Calculated properties

* Al6Cu3Ag (space group P3m1): AM05 energy of formation -0.09 eV per atom
* Li2Ba2AsBi (space group P-6m2): PBEsol elastic Debye temperature 229.2 K
* C4H4N2O3 (space group P-1), 1.5 GPa: HSE06+D3 volume 8.3 Å³ per atom [experimental value: C4H4N2O3 (P-1) at ambient pressure: volume = 9.08 Å³/atom (150 K, diffraction)]
* SnAlCo (space group I4mm): HSE06 density of states within about 0.2 eV of the Fermi level 0.287 states/eV per atom, mean Fermi velocity 7.569 10⁵ m/s
* NaLi2YP2 (space group P-3m1): PBEsol (remark: doubtful) mean electronic relative permittivity 10.96, long-wavelength refractive index (mean over directions) 3.310
* dry ice (carbon dioxide): rev-vdW-DF2 energy of formation -1.38 eV per atom
* SnAlNb4 (space group I422): r²SCAN+SOC energy of formation -0.08 eV per atom
* Ni2PtTa (space group P4/mmm): BLYP volume 14.2 Å³ per atom
* LiNbIrIn (space group F-43m): PBEsol+DMFT calculated band gap 0.51 eV
* La2CoPtGa4Al8 (space group I4/mmm): r2SCAN volume 18.4 Å³ per atom
* Ge3SSe3Te2 (space group P3m1): TM density of states within about 0.2 eV of the Fermi level 0.456 states/eV per atom
* ScHf3As2 (space group P-4m2): r2SCAN lattice constant a 3.852 Å, lattice constant c 7.610 Å, density 10.74 g/cm³, mean distance to the nearest neighbour 2.758 Å
* Ru2MnMg (space group R-3m): PBEsol net moment 0.00 μB per atom
* rosiaite (lead metaantimonate), uniaxially strained by +1.5% along [1-100]: PBEsol mean transverse strain -0.576 %
* HfTiN (space group P4/nmm): PBEsol energy of formation -1.32 eV per atom
* BeNaKGeI6 (space group R3): PET-MAD-S 1.6+D3(BJ) (machine-learned potential) volume 39.9 Å³ per atom
* CoSiPt4 (space group Cmmm): PBEsol volume 13.7 Å³ per atom
* Bi6Se5 (space group C2/m): AM05 (remark: doubtful: it includes the strain energy of another functional's geometry) energy of formation -0.18 eV per atom
* Ta6InSn (space group Pm-3): SevenNet-l3i5 (machine-learned potential) (remark: without LO-TO splitting) top optical phonon 174 cm⁻¹
* C22H18Cl2N2Pd (space group P-1): rVV10 volume 10.1 Å³ per atom [experimental value: volume = 11.11 Å³/atom (200 K, diffraction)]
* NbNaS2 (space group P-6m2), -1% (0001) biaxial strain: HSE06 calculated band gap 1.02 eV
* Zn3Hg2Se3Te2 (space group R3m): SevenNet-0 (machine-learned potential) (remark: without LO-TO splitting) top optical phonon 191 cm⁻¹
* WTa3C3 (space group R3m): MACE-MPA-0 (machine-learned potential) lowest optical phonon at the zone centre (negative if imaginary) 53.58 cm⁻¹
* MgCu2In2S5 (space group P1): r2SCAN volume 21.5 Å³ per atom